## VPtGa in Cmcm, -3% uniaxial strain along [010]
hybrid DFT (HSE06) results
remark: doubtful
E(ε) − E(0): 10.04 meV/atom

## rhombohedral Ga3In2As2Sb3 in R3m, rhombohedral, -0.8% biaxial strain parallel to (0001)
DFT (r2SCAN) results
lattice parameter along the a axis: 4.297 angstrom
c-axis length: 53.42 angstrom
crystallographic density Dx: 5.565 g/cm³
average nearest-neighbour interatomic distance: 2.602 angstrom
minimum first-shell distance around In: 2.639 angstrom
maximum first-shell In–neighbour separation r_max: 2.816 angstrom

## trigonal In5SbSe9 in P31m, trigonal
HSE03 results
computed smallest direct gap: 1.450 eV

## trigonal rubidium lithium chromium iodide (Rb2LiCrI6) in P-3m1, trigonal
mBJ results
largest on-site spin moment: 2.802 μ_B

## okayamalite (Ca2B2SiO7)
PBE0 results
computed smallest direct gap: 8.574 eV

## double perovskite TaAlSr2O6, +1% uniaxial deformation along [110]
TPSSh results
computed smallest direct gap: 4.540 eV
median optical transition energy E_med: 10.32 eV

## γ-TiCu in P4/nmm, +2.25% shear strain between [001] and [100]
hybrid DFT (HSE06) results
computed band gap: 0.00 eV

## cubic hafnium titanium chloride (HfTiCl6) in Fm-3m, cubic
DFT (r2SCAN) results
net magnetic moment μ: 0.25 μB per atom

## cubic ZrCo5 intermetallic in F-43m, cubic, -1.2% uniaxial deformation along [111]
DFT-PBEsol results
E(ε) − E(0): 1.342 meV/atom
uniaxial stress (tension positive): -2.897 GPa

## tetragonal cesium lead fluoride (CsPb2F5) in I4/mmm, tetragonal
rev-vdW-DF2 results
lattice parameter along the a axis: 4.751 angstrom
c-axis length: 13.86 angstrom
crystallographic density Dx: 6.818 g/cm³
average nearest-neighbour interatomic distance: 2.462 angstrom

## Au2AgSn in P4/mmm
DFT-PBEsol results
remark: without LO-TO splitting
highest-frequency Γ mode without LO–TO splitting: 155 cm^-1

## tetragonal MgRh4Al3 intermetallic in I4/mmm, tetragonal
DFT-PBEsol results
mean atomic volume: 13.4 Å^3/atom

## tetragonal yttrium manganese copper antimonide (YMnCuSb2) in I-4m2, tetragonal
PBEsol+DMFT results
remark: not the ground state
computed band gap: 0.00 eV

## La2NiHgO6 in R-3
CHGNet 0.3.0 (machine-learned potential) results
remark: without LO-TO splitting
highest-frequency Γ mode without LO–TO splitting: 491 cm^-1

## hexagonal Cu6ZnGa intermetallic in P-6m2, hexagonal
DFT (r2SCAN) results
lattice parameter along the a axis: 5.144 angstrom
c-axis length: 4.203 angstrom
crystallographic density Dx: 8.903 g/cm³
average nearest-neighbour interatomic distance: 2.556 angstrom

## rhombohedral cesium indium iodide (CsInI3) in R-3, rhombohedral
DFT (r2SCAN) results
formation energy: -1.24 eV atom⁻¹

## orthorhombic Mn3Co3Ni2 intermetallic in Immm, orthorhombic, +1% biaxial strain parallel to (100)
PET-OMat-S (machine-learned potential) results
mean atomic volume: 11.6 Å^3/atom

## monoclinic CdLi2SiS3Te in Cm, monoclinic
DFT-PBEsol results
conduction-band effective mass: 0.24 m₀

## monoclinic LaY5Bi6 intermetallic in C2/m, monoclinic
DFT-PBEsol results
mean atomic volume: 31.1 Å^3/atom

## cubic strontium nickel oxide (Sr2NiO4) in Fd-3m, cubic
DFT-PBEsol results
mean atomic volume: 15.1 Å^3/atom

## trigonal Zr2Ni4ZnAl intermetallic in P-3m1, trigonal
hybrid DFT (HSE06) results
density of electronic states g(E) within roughly 0.2 eV on either side of the Fermi level: 0.554 states/eV per atom

## C4H10N2O4 in P212121, -1% biaxial strain in the (001) plane
DD-RSH-CAM results
computed band gap: 9.65 eV
experiment: unstrained C4H10N2O4 (P212121): optical gap 5.1 eV (single crystal, UV-vis absorbance and diffuse reflectance edge)

## tetragonal TaNb9 intermetallic in P4/mmm, tetragonal, +2% biaxial strain parallel to (001)
DFT (r2SCAN) results
mean atomic volume: 18.3 Å^3/atom

## LaCoGe in P4/nmm, -0.75% biaxial strain in the (001) plane
DFT-PBEsol results
out-of-plane strain ε⊥ for the (001) orientation: 0.899 %